Task: estimate the SevenNet-l3i5 (machine-learned potential) result for Hf₃SnO₈ [P2].
Answer: formation enthalpy -3.1 eV atom⁻¹

Task: estimate the rSCAN result for Al_Ga⁰ in AlGaInAs₃ [P3m1] (supercell of 24 atoms).
Answer: calculated largest Eg near the Fermi energy 0.776 eV and calculated HOMO-LUMO gap 0.776 eV

Q: What does PBE+D3 give for an isolated sheet of antimony triselenide (Sb₂Se₃) [Pnma] (1L nanosheet)?
A: The IP is 5.1 eV.
Experiment gives Sb2Se3 (orthorhombic, Pbnm setting, Pnma) an ionisation energy of 5.13 eV ((100) face, XPS valence band edge and secondary electron cut-off).

Q: What does PBE+D3(BJ) give for C_Ga (site 4 of 4) in ordered GaSe₀.₇₅S₀.₂₅ [P3m1] (+2% biaxial strain in the (0001) plane, 1/16 doping) (remark: doubtful: the moment doesn't fit the electron count, so bands are partly filled on this k-mesh)?
A: The calculated HOMO-LUMO gap is 0.000 eV.